Simulation summary

## ZrVF6 [No. 225]
PBE+U results
maximum local spin moment: 2.636 Bohr magnetons

## V9Mn3B8 [No. 10]
DFT (PBE) results
maximum local spin moment: 0.000 Bohr magnetons

## La3V5SnO14 [C2]
PBE+U results
maximum local spin moment: 1.880 Bohr magnetons

## CaYFe4O7 [C2]
DFT (r2SCAN) results
maximum local spin moment: 3.690 Bohr magnetons

## RbK2Mn2F7 [No. 139]
PBE+U results
maximum local spin moment: 4.660 Bohr magnetons

## CsFeZrF7 [No. 63]
PBE+U results
maximum local spin moment: 3.800 Bohr magnetons

## K3Co2Nb3O12 [No. 189]
DFT (r2SCAN) results
maximum local spin moment: 2.800 Bohr magnetons

## RbMgFeF6 [No. 74]
DFT (r2SCAN) results
maximum local spin moment: 4.280 Bohr magnetons

## NiWO4 [P2/c], spins ferromagnetic
mBJ results
maximum local spin moment: 1.777 Bohr magnetons
observed: NiWO4 (P2/c): ordered moment 2.25 μB (single crystal, for Ni, single-crystal neutron diffraction)

## Cr2F3Cl3, two-dimensional (2D) nanosheet, in-plane uniaxial ε = +2.4%, ⊥ shortest lattice translation
DFT (PBEsol) results
maximum local spin moment: 2.719 Bohr magnetons
strain energy Es: 2.432 meV atom⁻¹
2D uniaxial stress σ (positive in tension): 1.123 N/m

## FeMn2O4 [No. 44]
DFT (r2SCAN) results
maximum local spin moment: 4.470 Bohr magnetons

## NaMo2O4 [No. 141]
MS2 results
maximum local spin moment: 1.614 Bohr magnetons

## rutile nickel difluoride [No. 136], -1.6% biaxial strain parallel to (001)
DFT (r2SCAN) results
maximum local spin moment: 1.738 Bohr magnetons
strain energy Es: 3.898 meV atom⁻¹
mean biaxial stress (tension positive): -3.137 GPa
observed: unstrained NiF2 (tetragonal, P42/mnm): ordered moment 2 μB (for Ni, 23 K)

## Li8VO6 [No. 148]
WC results
maximum local spin moment: 0.941 Bohr magnetons

## Bi2AlFeO6 [No. 146], +1.5% [0001] uniaxial strain
WC results
remark: not the ground state
maximum local spin moment: 3.704 Bohr magnetons
strain energy Es: 1.423 meV atom⁻¹
uniaxial tensile stress (negative in compression): 2.464 GPa

## Cs2CoSe2 [No. 72], +1.6% biaxial strain parallel to (100)
DFT (PBEsol) results
remark: not the ground state
maximum local spin moment: 2.134 Bohr magnetons
strain energy Es: 2.215 meV atom⁻¹
mean biaxial stress (tension positive): 0.647 GPa

## CsVBr3 [P63/mmc]
DFT (LDA) results
remark: not the ground state
maximum local spin moment: 1.909 Bohr magnetons
observed: ordered moment 1.87 μB (for V, neutron diffraction)

## Sc2Ni2N3Cl3 [No. 187]
revPBE results
maximum local spin moment: 1.177 Bohr magnetons

## Mg3Mn3Al7 [P63/mmc]
DFT (PBE) results
maximum local spin moment: 1.870 Bohr magnetons

## α-VSO5, ferromagnetic
DFT (PBE) results
maximum local spin moment: 1.153 Bohr magnetons

## NaEu4B3N6 [No. 229]
PBE+U results
maximum local spin moment: 6.730 Bohr magnetons

## Bi3Fe2NiO9 [No. 12]
DFT (r2SCAN) results
maximum local spin moment: 3.960 Bohr magnetons

## Na4CuPdF8 [No. 2]
vdW-DF-cx results
maximum local spin moment: 0.675 Bohr magnetons

## CrOCl (chromium(III) oxychloride), two-dimensional (2D) nanosheet
revPBE results
maximum local spin moment: 3.064 Bohr magnetons

## HgMnTe2 [No. 115]
WC results
remark: not the ground state
maximum local spin moment: 4.270 Bohr magnetons

## thortveitite-type Mn2P2O7 [C2/m], +1% biaxial strain in the (100) plane
hybrid DFT (HSE06) results
maximum local spin moment: 4.600 Bohr magnetons

## La3ScMn2O8 [No. 99]
DFT (r2SCAN) results
maximum local spin moment: 4.290 Bohr magnetons

## FeGaO2I2, two-dimensional (2D) nanosheet
rSCAN results
maximum local spin moment: 3.837 Bohr magnetons

## TiFeO3 [No. 161]
DFT (PBEsol) results
remark: not the ground state
maximum local spin moment: 3.820 Bohr magnetons
observed: TiFeO3 (ilmenite, R-3): ordered moment 4 μB (for Fe)

## CoAl2O4 [Fd-3m], on the lattice of CoFe2O4
RPBE results
maximum local spin moment: 2.542 Bohr magnetons
observed: unstrained CoAl2O4 (spinel, Fd-3m): ordered moment 2.4 μB (powder, for Co, 1.6 K, zero-field 59Co NMR with measured hyperfine coupling)

## FeSi (iron monosilicide) [No. 216]
DFT (LDA) results
maximum local spin moment: 0.000 Bohr magnetons

## Fe2Rh8As3P2 [R-3m]
DFT (PBE) results
maximum local spin moment: 1.630 Bohr magnetons